Within HSE06 hybrid DFT, SbO(PO4) (space group C2/c) is found to have a calculated least direct gap of 4.84 eV.
Within HSE06 hybrid DFT, CuZnW2O8 (space group P1) is found to have a calculated least direct gap of 3.71 eV and a calculated band gap with spin-orbit coupling of 3.58 eV.
Within HSE06 hybrid DFT, LiBeAs (space group P4/nmm) is found to have a calculated least direct gap of 1.92 eV.
Pr2O2S (space group P-3m1) was studied in HSE06 hybrid DFT (remark: 4f levels left out), where its calculated least direct gap equals 4.54 eV.
Within r²SCAN+rVV10, Tl2BaTe2 (space group P-3m1) is found to have a calculated least direct gap of 1.88 eV.
Within HSE06 hybrid DFT, GdHIF (space group R-3m) is found to have a calculated least direct gap of 4.41 eV.
Within HSE06 hybrid DFT, Rb2B2Se7 (space group C2/c) is found to have a calculated least direct gap of 2.90 eV and a calculated band gap with spin-orbit coupling of 2.80 eV.
HfSi2O6 (space group C2/c) was studied in HSE06 hybrid DFT, where its calculated least direct gap equals 7.48 eV, its density equals 4.78 g/cm³ and its energy above competing phases equals 44 meV/atom.
CsK2Ho(PO4)2 (space group P-3m1) was studied in HSE06 hybrid DFT (remark: 4f levels left out), where its calculated least direct gap equals 6.95 eV and its calculated band gap with spin-orbit coupling equals 6.80 eV.
LiNbO2 (space group P6_3/mmc) was studied in HSE06 hybrid DFT, where its calculated least direct gap equals 2.44 eV, its calculated band gap with spin-orbit coupling equals 2.38 eV, its density equals 5.81 g/cm³ and its energy above competing phases equals -118 meV/atom.
Within HSE06 hybrid DFT, GaAl3O6 (space group R-3) is found to have a calculated least direct gap of 6.94 eV and a calculated band gap with spin-orbit coupling of 6.89 eV. When GaAl3O6 (alloy, R-3c) is measured, the band gap is 7.88 eV (film, XPS energy-loss onset).
chalcopyrite ZnSiP2 (space group I-42d) was studied in HSE06 hybrid DFT, where its calculated least direct gap equals 1.98 eV. Experimentally, ZnSiP2 (I-42d) has a smallest direct gap of 2.96 eV (298 K).